Computed values

HSE run on BaCN2 (R-3m) finished: calculated band gap = 4.04 eV
GW (G0W0 from HSE06) run on Sn2PtS4Se2 (C2/m), +0.5% biaxial strain in the (100) plane finished: calculated band gap = 1.51 eV
LDA run on Y2CuAl (P4/mmm) finished: calculated band gap = 0.00 eV
GW (G0W0 from r2SCAN) run on Ga2Al3N5 (R3m), -3.6% biaxial strain in the (0001) plane, other dimensions held finished: calculated band gap = 4.24 eV [observed: Al0.6Ga0.4N (alloy, wurtzite, P63mc): band gap 4.72 eV (film, 295 K, optical transmission)]
LDA run on ZnAlSbTe (R3m) finished: calculated band gap = 0.96 eV
GGA-PBEsol run on ZrSn3O8 (Pmmm) finished: calculated band gap = 1.53 eV
LDA run on CsRbSr2P2 (P4mm) finished: calculated band gap = 1.02 eV
HSE run on TaNb2S2Se4 (P3m1) finished: calculated band gap = 0.00 eV
r2SCAN+D3(BJ)-ATM run on ZnSeF (C2), +0.8% biaxial strain in the (001) plane finished: calculated band gap = 1.65 eV
HSE run on Ti2GaSb3 (P-4m2) finished: calculated band gap = 0.00 eV
MS0 run on NaSbSe2 (R-3m) finished: calculated band gap = 0.88 eV [observed: NaSbSe2 (Fm-3m): band gap 1.3 eV (298 K, approximate)]
HSE run on MgLuCuP2 (P3m1) finished: calculated band gap = 0.62 eV
HSE run on Zr2TaC3 (P-3m1) finished: calculated band gap = 0.00 eV
WC+SOC run on CaSnS2 (P4/mmm), +3% biaxial strain in the (001) plane (remark: doubtful: so small a gap may close between the k-points) finished: calculated band gap = 0.04 eV
HSE run on hexagonal Y2O3 (P-3m1), +3.6% shear strain between [0001] and [11-20] finished: calculated band gap = 5.73 eV [observed: unstrained Y2O3 (Ia-3): band gap 5.6 eV (approximate)]
r2SCAN+D3(BJ)+SOC run on Zn2Sn2AsBiSb2 (C2) finished: calculated band gap = 0.00 eV
DD-r2SCANH run on Sn2SeS3 (R-3m) finished: calculated band gap = 1.95 eV
MVS run on Cu2Ga4As2Se3S (C2) finished: calculated band gap = 0.92 eV
r²SCAN run on K3RbBeP2 (R3m) finished: calculated band gap = 1.51 eV
evGW0@r2SCAN run on KInTe2 (I-4m2) finished: calculated band gap = 1.80 eV
HSE run on RbSiH2 (C2), +2% biaxial strain in the (100) plane, other dimensions held finished: calculated band gap = 2.85 eV
DD-RSH-CAM+SOC run on ZnY2O4 (Fd-3m) finished: calculated band gap = 5.84 eV
HSEsol run on Mg6AuGa (I4/mmm) finished: calculated band gap = 0.00 eV
OFR2 run on BaPdZn2 (R-3m), on the lattice of BaCuZn2 finished: calculated band gap = 0.00 eV